[WC] FeB-type TiSi (Pnma), (010) surface, 9.1 Å film (remark: doubtful: it includes the strain energy of another functional's geometry): γ_surf = 2.20 J/m²
[DFT-PBE] InGa5N6 (R3), S substituting for N (site 2 of 4), 1 in 12: a-axis lattice constant = 5.794 Å, c = 16.39 Å, avg. dopant–NN distance (4 neighbors) = 2.393 Å, relative change in mean atomic volume = 6.578 %
[SevenNet-0 (machine-learned potential)] pyrolusite (MnO2), (001) surface plane, 4.3 Å film (remark: not the ground state): γ_surf = 1.77 J/m²
[revPBE] PtCuAl4 (I422), (100) surface, 6.0 Å film (remark: doubtful): density of electronic states g(E) within roughly 0.2 eV on either side of the Fermi level = 0.421 states/eV per atom
[SevenNet-l3i5+D3(BJ) (machine-learned potential)] LuO7ScSi2 (C2, No. 5), phosphorus atom occupying an oxygen lattice site (P(O)) (site 3 of 4), 1 in 21: substitution energy E_sub = 6.98 eV
[DFT-PBE] α-quartz O2Si (P3221, No. 154), (0001) surface plane, 10.9 Å film: electron affinity = 4.50 eV; vs measured: O2Si (phase not stated): electron affinity 0.9 eV
[DFT-PBE] sillimanite (Al2O5Si), neutral silicon vacancy defect (v(Si)), 32-atom cell, from the pure elements: E_f = 14.60 eV
[DFT-r2SCAN] diamond cubic Si: computed energy band gap = 0.80 eV; vs measured: band gap 1.1 eV (diamond structure, 0 K)
[HSE06@PBE] SSeSn (P3m1, No. 156): computed Eg (direct) = 1.560 eV
[DFT-PBE] AuGa, slab cut parallel to the (001) plane, about 13 Å thick: a-axis lattice constant = 3.715 Å, unit-cell parameter b = 6.180 Å, ⟨dNN⟩ = 2.651 Å, vertical height h between the lowest and highest atoms = 11.70 Å
[DFT-PBE] CsCl-type AlRh (remark: doubtful): density of electronic states g(E) within roughly 0.4 eV on either side of the Fermi level = 0.306 states/eV per atom
[DFT-PBE] AsSSe2Tl3 (Cm, No. 8), (010) surface plane, 9.6 Å film: ionization potential = 4.64 eV
[HSE06@PBE] GaSb, slab cut parallel to the (10-10) plane, about 11 Å thick, with As for the outermost Sb: ionization potential = 5.03 eV
[revPBE+D3(BJ)] AsIn3PSb (Imm2, No. 44), (100) surface plane, 6.5 Å film: electron affinity = 4.22 eV
[DFT-PBEsol] epsilon-Cu3Sn (Pmmn, No. 59), (100) surface plane, 4.3 Å film: γ_surf = 1.09 J/m²
[DFT (LDA)] Ge2SbGaTe5 (P3m1): density of electronic states g(E) within roughly 0.4 eV on either side of the Fermi level = 0.338 states/eV per atom
[rSCAN] CaMg2Sb2 (P-3m1, No. 164), (10-11) surface plane, 14.2 Å film: electron affinity = 4.01 eV
[DFT-PBEsol] fluorite-type CoSi2 (Fm-3m, No. 225), neutral silicon interstitial (Si(i)), 24-atom cell: largest atomic shift in the host crystal = 1.938 Å
[DFT-PBEsol] B82-Zr2Al (P63/mmc), neutral Al vacancy, 36-atom cell: mean outward relaxation of the nearest neighbours around the defect = -0.041 Å, largest atomic shift in the host crystal = 0.353 Å
[DFT (LDA)] zircon-type HfO4Si, (110) surface plane, 9.3 Å film (remark: doubtful: it includes the strain energy of another functional's geometry): γ_surf = 1.78 J/m²
[HSE06@PBE] SrZnO2 (Pnma): computed energy band gap = 3.97 eV; vs measured: SrZnO2 (Pnma): band gap 3.95 eV (nanostructure, optical absorption edge)
[HSE06@PBE] YAlO3 (R-3c): computed Eg (direct) = 7.033 eV
[LAK] AlC4HfZr2 (Pmmm, No. 47): density of electronic states g(E) within roughly 0.4 eV on either side of the Fermi level = 0.360 states/eV per atom
[PBE+D3(BJ)] AsPSe2Te (Cm, No. 8): V/N = 23.1 Å³ per atom
[DFT-PBEsol] KNaSe (F-43m), (110) surface, 7.7 Å film: γ_surf = 0.26 J/m²
[DFT-r2SCAN] MgO4Zn3 (R3m, No. 160), (11-20) surface plane, 8.1 Å film: ionization potential = 5.81 eV
[rev-vdW-DF2] MoSe8W3 (Pmm2, No. 25), neutral molybdenum-on-selenium antisite defect (Mo(Se)) (site 1 of 4), 24-atom cell: total spin magnetic moment of the cell = 2.001 Bohr magnetons, largest atomic spin magnetic moment = 1.447 Bohr magnetons
[revTPSS] Bi3S6Sb, lead atom occupying a bismuth lattice site (Pb(Bi)) (site 2 of 3) in a sheet, 1 in 6: computed largest spacing between adjacent energy levels near the Fermi level = 0.674 eV, computed energy gap between occupied and unoccupied states = 0.000 eV
[MACE-MPA-0 (machine-learned potential)] Mg3Sc (Imm2, No. 44): ΔH_mix from the P63/mmc end members Sc and Mg = 11.39 meV/atom
[DFT (LDA)] ScNbSi4 (Amm2), (010) surface, 3.6 Å film: work function φ = 4.52 eV
[DFT-r2SCAN] PtNiSi2 (Pmn21) (remark: doubtful: it includes the strain energy of another functional's geometry): E_f = -0.57 eV/atom
[DFT-PBEsol] HfPdSi, slab cut parallel to the (001) plane, about 11 Å thick, with Ta for the outermost Si: density of electronic states g(E) within roughly 0.2 eV on either side of the Fermi level = 0.876 states/eV per atom